{"compound": "CdI2-type silicon disulfide", "system": "+4.5% shear strain between [0001] and [1-100]", "method": "HSE06+D3", "calculated band gap [eV]": 2.20}
{"compound": "RuCu₄Ag₄", "space_group": "I4/mmm", "method": "GGA-PBEsol", "calculated band gap [eV]": 0.00}
{"compound": "LaInS₂", "space_group": "R3̄m", "method": "HSE", "calculated band gap [eV]": 2.18}
{"compound": "aluminum antimonate (AlSbO₄)", "space_group": "Cmcm", "method": "GGA-PBEsol", "calculated band gap [eV]": 1.41}
{"compound": "Li₂YScTe₄", "space_group": "P2/m", "method": "LMBJ", "calculated band gap [eV]": 0.99}
{"compound": "Ta₂MoOs", "space_group": "Fm3̄m", "system": "+4.5% biaxial strain in the (111) plane, other dimensions held", "method": "BEEF-vdW", "calculated band gap [eV]": 0.00}
{"compound": "Zr₄HfSiN₂", "space_group": "P6̄m2", "method": "r2SCAN+rVV10", "calculated band gap [eV]": 0.00}
{"compound": "bismuth sulfide (Bi₂S₃)", "space_group": "P31c", "measured": "Bi2S3 (phase not stated): band gap = 1.3 eV (direct, approximate)", "method": "GLLB-SC", "calculated band gap [eV]": 2.25}
{"compound": "Sr₂BiSbO₂S₃", "space_group": "P1̄", "system": "P-1 order with 80% unlike pairs", "method": "LC-ωPBE", "calculated band gap [eV]": 5.92}
{"compound": "MgHfTiAg", "space_group": "P4mm", "method": "PBEsol+DMFT", "calculated band gap [eV]": 0.00}
{"compound": "WMoSi₄C₆", "space_group": "P3m1", "method": "r²SCAN", "calculated band gap [eV]": 0.00}
{"compound": "C2N2S2", "space_group": "P212121", "method": "optB88-vdW", "calculated band gap [eV]": 2.29}
{"compound": "MnFe3N4", "space_group": "Amm2", "method": "r²SCAN", "calculated band gap [eV]": 0.00}
{"compound": "copper germanium sulfide (Cu₂GeS₃)", "space_group": "Imm2", "system": "at 5 GPa", "measured": "Cu2GeS3 (Cc) at ambient pressure: band gap = 1.59 eV (exciton photoluminescence)", "method": "LDA", "calculated band gap [eV]": 0.00}
{"compound": "CaSO", "space_group": "Imm2", "method": "HSE", "calculated band gap [eV]": 2.69}
{"compound": "C₁₀H₈N₂", "space_group": "P2₁/c", "system": "+2% uniaxial strain along [001]", "method": "HSE06+D3", "calculated band gap [eV]": 4.22}
{"compound": "rutile SnO2", "space_group": "P42/mnm", "measured": "band gap = 3.6 eV (tetragonal)", "method": "HSE", "calculated band gap [eV]": 2.79}
{"compound": "Bi2RuFeO6", "space_group": "P4/mmm", "system": "at 20 GPa", "method": "HSE", "calculated band gap [eV]": 0.00}
{"compound": "CuCdAlSe3", "space_group": "Cm", "method": "evGW0@r2SCAN", "calculated band gap [eV]": 1.02}
{"compound": "ordered Cd₀.₂₅Zn₀.₇₅Se", "space_group": "I4̄2m", "measured": "Cd0.25Zn0.75Se (alloy, F-43m): band gap = 2.46 eV (film, 15 K, photoluminescence)", "method": "GGA-PBEsol", "calculated band gap [eV]": 0.98}
{"compound": "CuAg₃Cd₂Ge₂S₂Te₆", "space_group": "P1", "method": "PBE0", "calculated band gap [eV]": 1.35}
{"compound": "RbAgF6", "space_group": "R-3m", "method": "HSE", "remark": "doubtful: two programs disagree under PBEsol", "calculated band gap [eV]": 3.72}
{"compound": "Na2PdNiO4", "space_group": "P2/m", "system": "spins 120° spiral", "method": "AM05", "calculated band gap [eV]": 0.00}
{"compound": "W₄CuAgGa₂", "space_group": "Pm", "system": "+3% biaxial strain in the (001) plane", "method": "HSEsol", "calculated band gap [eV]": 0.00}